At the PW91 level, BGaP2 [R3m] shows a volume of 16.4 Å³/atom. At the PW91 level, Au2S [Pn-3m] (-1% equibiaxial strain in (001)) shows a volume of 25.6 Å³/atom. Measurements on unstrained Au2S (Pn-3m) find a volume of 21.09 Å³/atom (diffraction).